{"formula": "thallium bismuth sulfide (TlBiS₂)", "sg": "P6₃/mmc", "xc": "SevenNet-0 (machine-learned potential)", "bulk modulus B [GPa]": 36, "measured": "TlBiS2 (R-3m): bulk modulus = 37.65 GPa (powder, equation of state under pressure)"}
{"formula": "half-Heusler NiErSb", "case": "-2.25% biaxial strain in the (001) plane", "xc": "DFT-LDA", "mean Fermi velocity ⟨vF⟩ [10⁵ m/s]": 0.428, "near-EF spin polarization [%]": -93.85, "largest local spin magnetic moment μ_spin [μ_B]": 2.590}
{"formula": "SnCuAg₂", "sg": "Pm", "xc": "r²SCAN", "density of states within about 0.2 eV of the Fermi energy [states/eV per atom]": 0.256}
{"formula": "cubic perovskite barium zirconate", "case": "-1.6% biaxial strain in the (110) plane", "xc": "PET-OMAD-S (machine-learned potential)", "average volume per atom [Å3/atom]": 14.3, "measured": "unstrained BaZrO3 (Pm-3m): volume = 14.73 Å³/atom (diffraction)"}
{"formula": "cobalt(II) chloride (CoCl₂)", "sg": "P3̄m1", "xc": "DFT-LDA", "magnetic moment per atom [μB per atom]": 1.00}
{"formula": "InScLa₂O₆", "sg": "Fm3̄m", "xc": "MACE-MPA-0 (machine-learned potential)", "formation energy per atom [eV per atom]": -2.92}
{"formula": "Zr2TiSiO8", "sg": "I-4", "xc": "rigid-ion Morse (force field)", "G_VRH [GPa]": 104.3, "Hill-averaged Young's modulus [GPa]": 274.4, "elastic stiffness constant C11 [GPa]": 451.7, "elastic stiffness constant C12 [GPa]": 222.4, "elastic stiffness constant C13 [GPa]": 130.4, "elastic stiffness constant C33 [GPa]": 383.5}
{"formula": "NbV", "sg": "Cmmm", "case": "-1.2% biaxial strain in the (010) plane", "xc": "MACE-MPA-0 (machine-learned potential)", "strain energy Es [meV atom⁻¹]": 3.458, "average in-plane stress (σxx + σyy)/2 (tensile > 0) [GPa]": -3.082}
{"formula": "NbTa₂N₃", "sg": "P6̄2m", "case": "-1.5% biaxial strain in the (0001) plane", "xc": "DFT-LDA", "theoretical energy gap [eV]": 0.00}
{"formula": "NiVBa₂O₆", "sg": "P4/mmm", "xc": "GGA-PBE", "magnetic moment per atom [μB per atom]": 0.14}
{"formula": "rhombohedral bismuth ferrite", "xc": "GGA-PBEsol", "remark": "not the ground state", "magnetic moment per atom [μB per atom]": 0.64, "measured": "BiFeO3 (perovskite): saturation moment per atom = 0.01 μB (in a saturating field, 5 K, weak ferromagnetism of canted antiferromagnet, epitaxial film, SQUID magnetometry)"}
{"formula": "L12 TaCo3", "sg": "Pm-3m", "case": "at 5 GPa", "xc": "EAM (force field)", "average volume per atom [Å3/atom]": 12.1, "measured": "TaCo3 (Pm-3m) at ambient pressure: volume = 12.36 Å³/atom (diffraction)"}
{"formula": "ordered Ta₀.₅Nb₀.₅S₂", "sg": "P6̄m2", "xc": "rev-vdW-DF2", "remark": "without LO-TO splitting", "highest-frequency Γ mode without LO–TO splitting [cm⁻¹]": 399}
{"formula": "PtVS₂Se₂", "case": "two-dimensional crystal, on the lattice of VSnS2Se2", "xc": "GGA-PBE", "workfunction [eV]": 5.65}
{"formula": "LaLiI₄", "sg": "Pmc2₁", "xc": "DFT-LDA", "effective mass of electrons [m_0]": 1.66}
{"formula": "NbTaTiC₃", "sg": "I4mm", "case": "-0.5% uniaxial strain along [110]", "xc": "GGA-PBE", "density of states within about 0.2 eV of the Fermi energy [states/eV per atom]": 0.334, "strain energy Es [meV atom⁻¹]": 0.580, "σ (uniaxial, tension positive) [GPa]": -3.146}